Computed values

Sc2HfGaC [P4/mmm] was studied in DFT (PBEsol), where its volumetric mass density equals 6.780 g/cm3, its mean nearest-neighbor separation equals 2.385 Å, its cell parameter a equals 4.398 Å, its lattice constant c equals 4.433 Å and its ⟨d_NN⟩ (Ga site, 12-fold coordination) equals 3.118 Å.
BaAlInSe2Te2 [Ama2] was studied in DFT (PBEsol), where its atomic volume equals 32.6 Å³ per atom.
AlB2-type CrB2 [P6/mmm] (under biaxial strain of +1.5% in the (11-20) plane) was studied in SOGGA, where its N(E) within ~0.2 eV of E_F equals 0.877 states/eV per atom, its average band velocity magnitude at E_F equals 2.655 10⁵ m/s, its spin polarization near the Fermi level equals 56.55 %, its maximum site-projected spin moment equals 0.561 μB, its elastic strain energy equals 5.242 meV atom⁻¹ and its mean in-plane stress (negative in compression) equals 7.520 GPa. Measurements on unstrained CrB2 (hexagonal C32 (AlB2-type), P6/mmm) find an ordered moment of 0.5 μB (single crystal, for Cr, neutron scattering).
Within vdW-DF2, SnNI [P4/nmm] (in the CeNI lattice) (remark: without LO-TO splitting) is found to have a highest Γ-point phonon frequency of 506 cm^-1.
Within optB88-vdW, Lu2HfN3 [P-3m1] is found to have a N(E) within ~0.4 eV of E_F of 0.174 states/eV per atom.
Within DFT (PBEsol), Ti2CO [R3m] is found to have an atomic volume of 9.8 Å³ per atom.
Ru2PtNi [P4mm] was studied in RPA@r²SCAN, where its E_form equals 0.02 eV per atom.
Within r2SCAN meta-GGA, delafossite PdCoO2 is found to have a volumetric mass density of 8.013 g/cm3, a mean nearest-neighbor separation of 1.919 Å, a cell parameter a of 2.825 Å, a lattice constant c of 17.75 Å and a ⟨d_NN⟩ (Pd site, 2-fold coordination) of 1.999 Å. In experiments on it, a = 2.831, c = 17.746 Å (delafossite 3R, hexagonal setting, powder X-ray diffraction).